Simulation summary

compound & symmetry & case & method & remark & result & measured \\
\hline
AgGaTi₂ & Fm-3m, no. 225 & - & rMS-RPBEl & - & volume 16.5 Å^3/atom & - \\
wurtzite indium phosphide & - & - & r2SCAN0 & - & calculated minimum direct energy gap 2.331 eV & InP (P63mc): band gap 1.42 eV (nanostructure, 300 K, photoluminescence) \\
CaCd₂Rb₂Te₄ & C2/m, no. 12 & - & DFT-PBEsol & - & transverse acoustic velocity vT in polycrystalline form 1.531 km/s; θD^el 154.8 K & - \\
GaMnPd₂ & Fm-3m, no. 225 & - & PBEsol+DMFT & - & long-time d-shell moment in the paramagnet (maximum over sites) 3.937 μB; maximum equal-time d-shell moment 4.026 μB & - \\
ε-Hf₃N₂ & - & - & hybrid DFT (HSE06) & - & E_f -1.52 eV atom⁻¹ & - \\
SrYIr4 & F-43m & - & PET-MAD-S 1.6 (machine-learned potential) & - & E_f -0.61 eV atom⁻¹ & - \\
Ba2CuZnO4 & P4/mmm & - & SevenNet-l3i5 (machine-learned potential) & - & bulk modulus 58 GPa & - \\
In2TeSe & P4mm & - & OFR2 & - & calculated E_gap 0.00 eV & - \\
CuHfRh₂ & P4/mmm, no. 123 & - & vdW-DF3-opt1 & - & density of states N(E) averaged over approximately EF ± 0.2 eV 0.861 states/eV per atom; average Fermi velocity 2.969 10⁵ m/s & - \\
ordered BeCdZn₀.₅Hg₀.₅S₃ & Cm, no. 8 & sheared by +2.25% between the [100] and [010] axes & DFT (r2SCAN) & without LO-TO splitting & maximum zone-center phonon frequency (no LO-TO splitting) 604 cm^-1 & - \\
RuPb4P4 & P1 & - & MACE-MPA-0 (machine-learned potential) & - & E_f 0.11 eV atom⁻¹ & - \\
ScAl2N3 & I-4m2 & -2.25% uniaxial strain along [100] & hybrid DFT (HSE06) & - & calculated E_gap 3.52 eV & - \\
CrPd₂Pt₈W & Fmmm, no. 69 & - & r2SCAN+rVV10 & - & E_f -0.19 eV atom⁻¹ & - \\
AsCuZn & P6₃mc, no. 186 & - & PET-MAD-S 1.6 (machine-learned potential) & - & bulk modulus 79 GPa & - \\
SnSSe & I41md & +1.5% uniaxial strain along [110], other dimensions held & hybrid DFT (HSE06) & - & calculated minimum direct energy gap 1.505 eV & - \\
F₆PbPt & R-3, no. 148 & - & PET-MAD-S 1.6 (machine-learned potential) & - & volume 15.7 Å^3/atom & - \\
ordered Sr₀.₅Ca₀.₅AuAl & P-3m1, no. 164 & - & r2SCAN+D3(BJ)-ATM+SOC & - & volume 23.1 Å^3/atom & - \\
Cs₂H₂SSe & Pm, no. 6 & - & DFT-PBEsol & - & ⟨ε∞⟩ 3.086; direction-averaged n(0) 1.757 & - \\
ordered Cd₀.₂₅Zn₀.₇₅S₀.₂₅Se₀.₇₅ & Cm, no. 8 & - & PET-OMat-S (machine-learned potential) & - & E_f -0.70 eV atom⁻¹ & - \\
V2Co3 & Immm & at 12 GPa & DFT-PBEsol & - & lowest optical-branch frequency at the BZ center (negative for an imaginary mode) 126.8 cm^-1 & - \\
Mn₅Pt & Cmmm, no. 65 & - & rVV10 & - & density of states N(E) averaged over approximately EF ± 0.2 eV 1.502 states/eV per atom; spin polarisation in the vicinity of the Fermi level 9.96 %; largest atomic spin magnetic moment 0.652 μB & - \\
Hf₂S₂Se₄Zr & P3m1, no. 156 & - & HSE06+D3(BJ) & - & calculated minimum direct energy gap 1.647 eV; hole effective mass (harmonic mean over directions) 0.275 m_e; shear modulus (VRH average) 32.29 GPa; modulus of elasticity (Hill average) 77.87 GPa; second-order elastic constant C11 139.5 GPa; second-order elastic constant C12 26.23 GPa & - \\
ordered Cd₀.₂Mg₀.₄Zn₀.₄S₀.₂Te₀.₈ & Cm, no. 8 & - & DFT-PBEsol & - & bulk modulus 45 GPa & - \\
Pd3TeSe5 & R3 & - & DFT (r2SCAN) & - & volume 21.2 Å^3/atom & - \\